Formula, Space group, Functional, Volume [Å³ per atom], experiment
orthorhombic dicobalt silicide, -, BLYP, 11.2, volume = 10.89 Å³/atom (diffraction)
Cs₃Sb₂Br₉ (cesium antimony bromide), "P3̄m1, no. 164", PBE0, 40.1, volume = 37.80 Å³/atom (diffraction)
La3Se4, I-43d, AM05, 25.7, volume = 26.56 Å³/atom (diffraction)
Ti₄Ni₂O, "Fd3̄m, no. 227", RPBE, 13.3, volume = 12.98 Å³/atom (diffraction)
LiCu₃TiS₄, "P4̄3m, no. 215", BEEF-vdW, 18.9, -
Au₂HfAl, "Fm3̄m, no. 225", revTPSS, 17.5, -
LiLuF4, I41/a, r²SCANh, 11.4, -
Tm2CdS4, Fd-3m, AM05, 24.1, -
Ni3S2, R32, r2SCAN, 13.1, volume = 13.50 Å³/atom (diffraction)
orthorhombic antimony trisulfide, -, rev-vdW-DF2, 24.5, "volume = 24.25 Å³/atom (173 K, diffraction)"
HfAg, "P4/nmm, no. 129", optB88-vdW, 19.4, -
Sr₂Si₅N₈, "Pmn2₁, no. 31", revTPSS, 12.2, -
Tl₂Hg₃Se₄, "C2/c, no. 15", BEEF-vdW, 33.4, "volume = 27.26 Å³/atom (293 K, diffraction)"
defect chalcopyrite zinc thiogallate, "I4̄, no. 82", HSE06, 21.3, -
Co2TiSi, Fm-3m, rVV10, 12.0, -
L21 Pd₂MnSn, -, BLYP, 17.6, volume = 16.25 Å³/atom (diffraction)